DFT results

- W3CrFe8 (P3m1): SevenNet-0 (machine-learned potential) lowest optical phonon at the zone centre (negative if imaginary) 80.02 cm⁻¹
- dyscrasite (Ag3Sb) (Pmm2): LDA (remark: doubtful: it includes the strain energy of another functional's geometry) energy of formation 0.13 eV per atom [observed: formation enthalpy -0.5199 kJ/mol, or -0.001347 eV/atom (powder, EMF)]
- Mn4GaAlB4 (Cmmm), -1% biaxial strain in the (010) plane: PBEsol net moment 0.13 μB per atom
- WAsBr, sheet, +1% biaxial strain in its plane: PET-OMAD-S (machine-learned potential) energy relative to the unstrained cell 1.965 meV/atom, mean in-plane stress, positive in tension 1.011 N/m
- Ba2ZrFeO6 (Fm-3m): PBEsol (remark: doubtful: it includes the strain energy of another functional's geometry) energy of formation -2.69 eV per atom
- In5AlAs6 (P3m1), ε_biax = -2.25% in the (0001) plane: LDA volume 25.8 Å³ per atom
- ZrSeTe, sheet, at the lattice parameters of MoSeTe: PBE mean distance to the nearest neighbour 2.737 Å, height between the outermost atoms 3.912 Å, mean distance from the Zr site to its 6 nearest neighbours 2.791 Å
- CrMoN2 (Pmm2), ε_biax = -1% in the (001) plane: PBE density of states within about 0.2 eV of the Fermi level 0.637 states/eV per atom, mean Fermi velocity 3.405 10⁵ m/s, energy relative to the unstrained cell 4.715 meV/atom, mean in-plane stress, positive in tension -8.162 GPa
- CdZn2Sc2O6 (R3m): SevenNet-0 (machine-learned potential) energy of formation -2.28 eV per atom
- LiFeHf2O6 (Amm2): r2SCAN (remark: not the ground state) net moment 0.50 μB per atom
- Li2TiWO6 (Pmm2): HSE06 calculated smallest direct gap 3.203 eV
- Ba3ZrHf2O9 (P-3m1): MACE-MPA-0 (machine-learned potential) elastic constant C44 98.66 GPa
- CSi3 (P-4m2): GFN1-xTB (tight binding) (remark: without LO-TO splitting) top optical phonon 525 cm⁻¹
- MgAgAs-type LuNiSb, ε_biax = +1.2% in the (111) plane: PBEsol lowest optical phonon at the zone centre (negative if imaginary) 156.0 cm⁻¹
- In3AsSb2 (I4/mmm), ε_biax = -1.5% in the (001) plane: PBEsol (remark: doubtful: the k-mesh, or the interpolation on it, may be too coarse) density of states within about 0.2 eV of the Fermi level 0.574 states/eV per atom
- Ge3C (P3m1), +2.4% biaxial strain in the (10-10) plane: PBEsol volume 17.5 Å³ per atom
- Zn4S3Se (P3m1): MS2 calculated band gap 1.81 eV
- scheelite SrWO4: PBE (remark: doubtful) hole mass (harmonic mean over directions) 2.489 m_e
- corundum-type Ti2O3 (R-3c): PBE density 4.535 g/cm³, mean distance to the nearest neighbour 2.021 Å, lattice constant a 5.101 Å, lattice constant c 14.01 Å, mean distance from the Ti site to its 6 nearest neighbours 2.050 Å [observed: density 4.58 g/cm³ (α-Al2O3 type, 296 K, X-ray density), a = 5.155, c = 13.61 Å (corundum)]
- CaMnCo4O8 (F-43m): r2SCAN largest spin moment on one atom 4.370 μB
- Ba2Hf2O5S (Pmmm): MACE-MPA-0 (machine-learned potential) energy of formation -3.10 eV per atom
- Ti2CN (Pmm2), ε_biax = +1.2% in the (100) plane: r2SCAN volume 10.5 Å³ per atom
- BaPbTi2O6 (Amm2), +0.8% uniaxial strain parallel to [001]: PBEsol energy relative to the unstrained cell 0.257 meV/atom, uniaxial stress, positive in tension 1.123 GPa
- GeNiSi (F-43m): PBE lowest optical phonon at the zone centre (negative if imaginary) 199.5 cm⁻¹